theta-Al2O3 (space group C2/m), (100) surface, 5.8 Å film by LDA (remark: doubtful: it includes the strain energy of another functional's geometry) -> surface energy 1.16 J m-2 [experiment: Al2O3 (phase not stated): mean surface energy 0.905 J/m² (face)]
Zn2BiNbN4 (space group Pm), tin-for-bismuth substitution, at a (010) biaxial strain of -0.75% (ordered structure's axes), site fraction 1/4 by GGA-PBE -> ΔE_sub -0.59 eV
Na3TaNb2O9 (space group Amm2) by r²SCAN -> average electron effective mass 0.51 m_e
Ru2IrNi2Al5 (space group P4mm), (110)-oriented surface, film thickness 6.3 Å by GGA-PBE -> vacuum work function 4.94 eV
HfNi2Si2 (space group I4/mmm), niobium-for-hafnium substitution, on 1 of 5 sublattice sites by GGA-PBEsol -> DOS within ~0.4 eV of E_F 0.529 states/eV per atom
ZnHfSb2 (space group R3m), (11-20)-oriented surface, film thickness 4.5 Å by GGA-PBE -> calculated energy gap 0.59 eV
ordered MoGe0.5Si1.5 (space group Amm2) by PET-MAD-S 1.6 (machine-learned potential) -> formation energy from the elements -0.35 eV per atom
Sc5AlN6 (space group C2/m), (100)-oriented surface, film thickness 6.6 Å by GGA-PBE -> ionization potential (IP) 3.27 eV
monoclinic indium(II) selenide by MACE-MPA-0 (machine-learned potential) (remark: doubtful: it includes the strain energy of another functional's geometry) -> formation energy from the elements -0.47 eV per atom [experiment: InSe (phase not stated): formation enthalpy -118 kJ/mol (powder, 298.15 K, uncertainty 13 kJ/mol, auxiliary data not documented, oxygen combustion calorimetry)]
Mn2Fe3 (space group C2/m), (001)-oriented surface, film thickness 13.3 Å by GGA-PBEsol -> vacuum work function 4.09 eV
Na6ZnGa2 (space group C2/m) by AM05 (remark: doubtful: it includes the strain energy of another functional's geometry) -> formation energy from the elements 0.05 eV per atom
marcasite-type RuP2 (space group Pnnm), neutral P vacancy, 24-atom cell, P-rich by PET-OMat-S (machine-learned potential) -> E_f 3.22 eV
Zr2S3Se (space group P3m1), neutral Se-on-S antisite (site 1 of 3), 24-atom cell by PBE+D3(BJ) -> mean radial shift ⟨Δr⟩ of the defect's first neighbours (negative if inward) 0.029 Å, largest host-atom relaxation distance 0.037 Å
MgZnIn4O8 (space group F-43m) by AM05 (remark: doubtful) -> hole effective mass (harmonic mean over directions) 1.639 m_e
MgSnO2 (space group Pm), neutral tin self-interstitial, 24-atom supercell, referenced to the pure elements by r²SCAN+D3(BJ) -> E_f 1.70 eV
GaP (gallium monophosphide) by HSE -> calculated widest gap in the density of states around E_F 2.288 eV, calculated E_gap (HOMO-LUMO) 2.288 eV [experiment: band gap 2.27 eV]
brezinaite (Cr3S4), (001)-oriented surface, film thickness 16.2 Å by GGA-PBE -> DOS within ~0.2 eV of E_F 0.397 states/eV per atom, spin polarization ratio near the Fermi energy 26.59 %, maximum site-projected spin moment 2.780 μ_B
BeOs2Si, (110)-oriented slab, roughly 8 angstroms thick, using the ordered phase's crystallographic axes, outermost beryllium atoms replaced by germanium by GGA-PBE -> vacuum work function 4.80 eV
CoNiGe2Si2 (space group R-3m), (11-20)-oriented surface, film thickness 7.7 Å by GGA-PBE -> DOS within ~0.2 eV of E_F 0.439 states/eV per atom
Mg2GeZnO4 (space group P2/m) by MACE-MPA-0 (machine-learned potential) (remark: doubtful: the cell and its end members may not have kept one structure) -> mixing enthalpy with respect to Cmmm Mg3ZnO4 and Cmmm Ge3ZnO4 67.39 meV per atom
MgTaReZn (space group F-43m), molybdenum-for-rhenium substitution, on 1 of 8 sublattice sites by GGA-PBEsol -> unit-cell parameter a 6.316 Å, average nearest-neighbor distance at the 8-coordinate dopant site 2.758 Å, change in average atomic volume 0.463 %
BaNi2As2 (space group C2/m), (001)-oriented surface, film thickness 11.9 Å by GGA-PBE -> surface energy 0.59 J m-2
Mg2In3GaO8 (space group R-3m) by GGA-PBE -> average volume per atom 12.6 A^3/atom
TiTaAlC (space group P-3m1), gallium-for-aluminum substitution, on 1 of 8 sublattice sites by r²SCAN+SOC -> DOS within ~0.4 eV of E_F 0.299 states/eV per atom
CdZn3S2O2 (space group Amm2) by GGA-PBEsol -> hole effective mass (harmonic mean over directions) 0.360 m_e, polycrystalline shear modulus in the Voigt-Reuss-Hill approximation 24.14 GPa, E_Hill 66.22 GPa, highest zone-center phonon frequency of the computed cell 517.2 cm⁻¹, mixing enthalpy with respect to Amm2 CdZn3O4 and Amm2 CdZn3S4 8.754 meV per atom
SnGeSi (space group C2/m), (100) surface, 12.4 Å film, hydrogen-capped by GGA-PBEsol -> surface energy referenced to the bulk and molecular H2 0.367 J m-2
Ge2BiSbTe5 (space group Cm) by HSE (remark: doubtful: the step to a band edge, which was taken from another method's bands, may not hold here) -> calculated energy gap 0.20 eV
GaTe (space group R3m), sheet, 3 layers by HSE06@PBE -> calculated minimum direct energy gap 1.506 eV [experiment: GaTe (P63/mmc): smallest direct gap 1.45 eV (film, optical transmission)]
Li4Pt4ZnGa7 (space group Fd-3m), distant pair by GGA-PBE (remark: doubtful) -> DOS within ~0.4 eV of E_F 0.240 states/eV per atom
RhCo (space group P-6m2) by PET-OMat-S (machine-learned potential) -> c44 90.14 GPa
NiSb2 (nickel diantimonide), (100)-oriented slab, roughly 10 Å in thickness, outermost Sb sites occupied by Pb by GGA-PBEsol -> DOS within ~0.2 eV of E_F 0.641 states/eV per atom
ordered Sn0.5Si0.5C (space group P-4m2) by LDA -> average volume per atom 12.4 A^3/atom